Calculated properties

Formula  Space group  System  observed  Method  Remark  Theoretical bandgap energy [eV]
NbWTe3S  -  two-dimensional crystal  -  WC  -  0.00
monoclinic NbS$_2$Cl$_2$  C2/m, monoclinic  uniaxial [001] strain of -1.2%  unstrained NbS2Cl2 (C2/m): band gap 1.89 eV (single crystal, 298 K, indirect, optical absorption)  PBE+D3(BJ)  -  1.36
rhombohedral ordered In$_{0.5}$Ga$_{0.5}$Te  R3m, rhombohedral  -  -  PBE+D4  doubtful: the gap is so narrow that the bands may be crossed or inverted  0.05
orthorhombic RuFe  Cmmm, orthorhombic  -  -  LDA (VWN)  -  0.00
rhombohedral ScZnGaO$_4$  R3m, rhombohedral  keeping the ScZnInO$_4$ lattice  -  DFT-HSE06  -  2.90
rhombohedral HfWTi$_3$C$_5$  R3m, rhombohedral  (0001)-plane biaxial strain: -1%  -  DFT-PBEsol  -  0.00
wurtzite AlN  P63mc  +3.6% biaxial strain in the (0001) plane, other dimensions held  unstrained AlN (P63mc): band gap 6.1 eV  DFT-PBEsol  -  3.33
rhombohedral AuSbO$_2$  R-3m, rhombohedral  keeping the AuAlO$_2$ lattice  -  DFT-r2SCAN  -  0.00
Ru2Ni  C2/m  -1.5% biaxial strain in the (001) plane, other dimensions held  -  DFT-PBEsol  -  0.00
hexagonal Na3Sb  P63/mmc  -0.8% biaxial strain in the (0001) plane  Na3Sb (hexagonal, P63/mmc): band gap 1.1 eV (n-type photocathode)  WC  -  0.46
MoSi2-type Au$_2$Al  -  -  Au2Al (phase not stated): band gap 0 eV (metallic, no gap)  DFT (LDA)  -  0.00
monoclinic ordered Ga$_{0.25}$Al$_{0.75}$N  Cm, monoclinic  ε$_{biax}$ = +2.4% in the (001) plane, all other strains zero  Ga0.25Al0.75N (alloy, wurtzite, P63mc): band gap 5.25 eV (film, 300 K, deep-UV photoluminescence)  DFT (LDA)  -  3.20
GeBiSb3Te7  P3m1  -  -  DFT-PBE  -  0.17
SnSi5  Imm2  -  -  HSE06@PBE  -  0.82
orthorhombic NbRu  Cmmm, orthorhombic  -  -  PBE+rVV10L  -  0.00
WTe3O12  Pmm2  -  -  HSEsol  -  0.00
Ni3Au2Cd3  Pmmm  +1.6% biaxial strain in the (001) plane, other dimensions held  -  DFT-r2SCAN  -  0.00
WSTe  -  atomically thin sheet  -  DFT-HSE06  -  1.71
rhombohedral Pt$_3$PO$_4$F$_3$  R3, rhombohedral  -  -  DFT-PBE  -  0.45
trigonal HfSnS$_4$  P-3m1, trigonal  (0001)-plane biaxial strain: -0.8%  -  DFT (LDA)  -  0.76
AlBN2  P3m1  +4.5% biaxial strain in the (0001) plane  -  HSE06@PBE  -  5.64
HfRuMoN3  I4mm  at 16 GPa  -  PW91  -  0.00
CdSiAs2  P3m1  at 2 GPa  CdSiAs2 (chalcopyrite, I-42d) at ambient pressure: band gap 1.55 eV (298 K, direct)  DFT-PBE  -  0.00
Sr-åkermanite (Sr2MgSi2O7)  P-421m  -  optical gap 7.29 eV (powder, 10 K, host exciton peak in synchrotron VUV excitation spectrum)  HSE03  -  6.04